When Ta1 Ti1 W1 in Imma, No. 74 is calculated with MS2, the density of states within about 0.2 eV of the Fermi level is 0.914 states/eV per atom. When As1 P1 Ta2 in Imm2, No. 44 (+4.5% [010] uniaxial strain) is calculated with PBE, the lowest optical phonon at the zone centre (negative if imaginary) is 127.4 cm⁻¹. When Ge1 S1 Se3 Sn1 in Pm, No. 6 (+2.4% equibiaxial strain in (001), other strain components zero) is calculated with PBE+D3(BJ), the energy relative to the unstrained cell is 11.01 meV/atom and the mean in-plane stress, positive in tension is 3.164 GPa. We ran LAK on Cl1 Cu3 S3 Te1 in R3m, No. 160 (-2.4% equibiaxial strain in (10-10), other strain components zero) (remark: doubtful) and found that its hole mass (harmonic mean over directions) is 0.794 m_e. We ran SevenNet-0 (machine-learned potential) on Cl1 O2 Ta1 in P4/mmm, No. 123 and found that its volume is 18.9 Å³ per atom. We ran PBE+D3(BJ) on Mo3WS8 in Imm2 and found that its lattice constant a is 3.150 Å, its lattice constant b is 24.18 Å, its lattice constant c is 5.457 Å, its density is 5.817 g/cm³ and its mean distance to the nearest neighbour is 2.400 Å. We ran PBE on C7 Hf1 Ti6 in R-3m, No. 166 (-3% (0001) biaxial strain) and found that its strain normal to the (0001) plane is 1.720 %. When Ti2RuAl3 in I-4m2 (+2.4% biaxial strain in the (001) plane) is calculated with r2SCAN, the density of states within about 0.4 eV of the Fermi level is 0.505 states/eV per atom. We ran RPBE on Ge1 Mo1 Si3 Ti1 in C2, No. 5 and found that its volume is 14.6 Å³ per atom. When TlGaBi2 in P4/mmm (at 6 GPa) is calculated with revPBE, the volume is 27.4 Å³ per atom. We ran PBE on Al1 N2 W1 in P3m1, No. 156 (+3% (0001) biaxial strain) and found that its volume is 11.8 Å³ per atom. We ran HSE06@PBE on Ge1 Si1 in C2/c, No. 15 (at 1 GPa) and found that its calculated smallest direct gap is 1.201 eV. We ran PBEsol on Cl3 Cs2 Ge1 I3 in R3m, No. 160 and found that its energy of formation is -1.24 eV per atom. We ran PBEsol on Mn4FeNiB4 in C2/m (on the lattice of W4FeNiB4) and found that its mean distance to the nearest neighbour is 2.044 Å and its mean distance from the Mn site to its 15 nearest neighbours is 2.609 Å. We ran PBE on Be1 O2 Zn1 in P3m1, No. 156 and found that its lattice constant a is 2.967 Å, its lattice constant c is 5.010 Å, its density is 4.626 g/cm³ and its mean distance to the nearest neighbour is 1.732 Å. We ran PBE on Fe4 Ge5 Sn2 Ti4 in Fmm2, No. 42 and found that its largest spin moment on one atom is 1.670 μB. When Mo1 S3 in P21/m, No. 11 is calculated with rVV10, the lowest optical phonon at the zone centre (negative if imaginary) is 69.50 cm⁻¹. We ran r²SCAN+rVV10 on Br1 P1 Sn1 in P3m1, No. 156 (at 1 GPa) (remark: without LO-TO splitting) and found that its top optical phonon is 321 cm⁻¹. When ZrVSi2 in R-3m is calculated with PET-MAD-S 1.6 (machine-learned potential) (remark: doubtful: it relaxed to a cell whose proportions differ from the given one's by over 8%), the volume is 16.8 Å³ per atom. We ran PBEsol on C1 Hf1 N2 Ti2 in Imm2, No. 44 and found that its energy of formation is -1.63 eV per atom. When beta-GaSe (+0.8% (0001) biaxial strain) is calculated with PET-MAD-S 1.6+D3(BJ) (machine-learned potential), the lowest optical phonon at the zone centre (negative if imaginary) is 18.73 cm⁻¹. We ran r2SCAN on half-Heusler TiCoSb in F-43m, No. 216 (+1.2% [110] uniaxial strain) and found that its volume is 16.8 Å³ per atom. We ran PBEsol on body-centered cubic Ni and found that its volume is 10.6 Å³ per atom. When Ni (Fm-3m) is measured, the volume is 10.94 Å³/atom (diffraction). We ran PBEsol on CoCuNiSn in F-43m (remark: without LO-TO splitting) and found that its top optical phonon is 229 cm⁻¹.